First-principles data

Measurements on unstrained AgBr (Fm-3m) find a hole mass of 1.71 m_e (single crystal, polaron mass; one of two values from band anisotropy, cyclotron resonance). GGA-PBEsol gives bromargyrite (AgBr) (+1% equibiaxial strain in (111)) (remark: doubtful) an orientationally averaged effective hole mass (harmonic average) of 0.500 m0.

MACE-MPA-0 (machine-learned potential) gives LaYCuO₄ in No. 39 (-2.4% equibiaxial strain in (010)) a strain energy per atom of 11.12 meV atom⁻¹ and an average in-plane stress (tensile positive) of -5.667 GPa.

GGA-PBE predicts that a 2D slab of HfS₂ (at the lattice parameters of HfSe₂) has an average nearest-neighbor distance of 2.584 Å, a thickness between the outermost atoms of 2.782 Å and an average nearest-neighbor distance at the 3-coordinate S site of 2.584 Å.

GGA-PBE predicts that Hf₂S₃O in No. 4 (-2.4% equibiaxial strain in (001)) has an orientationally averaged effective hole mass (harmonic average) of 0.527 m0, a strain energy per atom of 12.01 meV atom⁻¹ and an average in-plane stress (tensile positive) of -4.190 GPa.

GGA-PBEsol predicts that Cd₅ZnS₃Se₃ in No. 156 (remark: without LO-TO splitting) has a highest phonon wavenumber at q = 0 (without LO–TO splitting) of 314 cm-1.

BLYP predicts that Pd₃Pt₃Si₂ in No. 47 (at the lattice parameters of Pd₃Ni₃Si₂) has a computed E_g of 0.00 eV.

GGA-PBE predicts that In2AlPAs2 in I-4m2 (on the lattice of In2GaPAs2) has a c33 of 84.23 GPa, a c44 of 40.88 GPa, a Voigt-Reuss-Hill Poisson ratio ν_VRH of 0.263, a polycrystalline longitudinal sound velocity of 4.643 km s⁻¹, a v_t (polycrystal) of 2.634 km s⁻¹ and an elastic-constant Debye temperature T_D of 292.2 K.

In the lab, unstrained MnZn (Pm-3m) shows a volume of 14.47 Å³/atom (diffraction). PET-OMat-S (machine-learned potential) gives MnZn in Pm-3m (+1% biaxial strain in the (110) plane) an average volume per atom of 13.8 Å³/atom.

GGA-PBEsol predicts that B27 TiSi (+1.6% strain applied along the [010] axis) has an average volume per atom of 14.6 Å³/atom.

PET-OMat-S (machine-learned potential) gives Ta₂In₃ in No. 83 an E_form of 0.26 eV/atom.

LDA predicts that GeBi₂Te₄ in No. 119 has a lowest q = 0 optical phonon frequency ν_opt (minus sign if imaginary) of -84.58 cm-1.

PET-OMat-S (machine-learned potential) predicts that NiRh₄Al₅ in No. 83 has a lowest q = 0 optical phonon frequency ν_opt (minus sign if imaginary) of 116.3 cm-1.

GGA-PBEsol predicts that InGaCuO₄ in No. 160 (+2% axial strain along [0001] at fixed cross-section) has an average nearest-neighbor distance of 1.991 Å, a shortest In nearest-neighbour distance of 2.189 Å and a longest In–X distance (X = first-shell neighbor) of 2.254 Å.

GGA-PBE predicts that HfSiC₂ in No. 186 has a computed E_g of 1.07 eV.

In the lab, SnSb2Te4 (R-3m) shows a = 4.304, c = 41.739 Å (trigonal layered R-3m, 300 K, hexagonal setting, powder X-ray diffraction) and a density of 6.493 g/cm³ (trigonal, calculated from lattice parameters). rev-vdW-DF2 gives SnSb₂Te₄ in No. 166 a cell length a of 4.370 Å, a c of 41.37 Å, a volumetric mass density of 6.355 g cm⁻³ and an average nearest-neighbor distance of 3.087 Å.

HSE06@PBE predicts that InGaAl₂P₄ in No. 6 (Pm chemical order, 46% hetero-pairs) has a computed E_g of 2.16 eV.

GGA-PBE predicts that fluorite-type SrCl2 in Fm-3m (+0.75% shear strain between [110] and [001]) has an average nearest-neighbor distance of 3.042 Å, a shortest Sr nearest-neighbour distance of 3.042 Å and a longest Sr–X distance (X = first-shell neighbor) of 3.058 Å.

When Ta2O5 (Amm2) at ambient pressure is measured, the band gap is 4.0 eV (powder, diffuse reflectance). HSE06@PBE predicts that Ta₂O₅ in No. 139 (at p = 5 GPa) has a computed direct gap E_g,dir of 3.574 eV.

GGA-PBEsol predicts that TaZrW2 in P2/m has an E_form of 0.10 eV/atom.

GGA-PBE gives LiZnP in F-43m (-2% biaxial strain in the (001) plane) an orientationally averaged effective hole mass (harmonic average) of 0.223 m0.

GGA-PBE gives Al₂Mo in No. 123 a N(E) within ~0.4 eV of E_F of 0.460 states/eV per atom, a polarization-averaged intraband plasma energy of 3.803 eV, a free-carrier plasma energy in the ab plane of 3.865 eV, a Drude plasma frequency for light polarized along c of 3.676 eV, a directionally averaged resistivity–mean free path product of 15.65 10⁻¹⁶ Ω m² and a (ρλ)_ab of 15.41 10⁻¹⁶ Ω m².

r²SCAN+rVV10 gives In₂PAs in No. 115 (under +1.5% shear between [110] and [001]) a computed E_g of 0.53 eV.

GGA-PBE predicts that ScVC₂ in No. 166 ((0001) biaxial strain, ε_∥ = +1.5%, ε_⊥ = 0) has an average nearest-neighbor distance of 2.175 Å, a shortest V nearest-neighbour distance of 2.135 Å and a longest V–X distance (X = first-shell neighbor) of 2.135 Å.

GGA-PBE predicts that LaBN₂ in No. 2 ((010) biaxial strain, ε_∥ = +3%, ε_⊥ = 0) has a computed direct gap E_g,dir of 2.401 eV.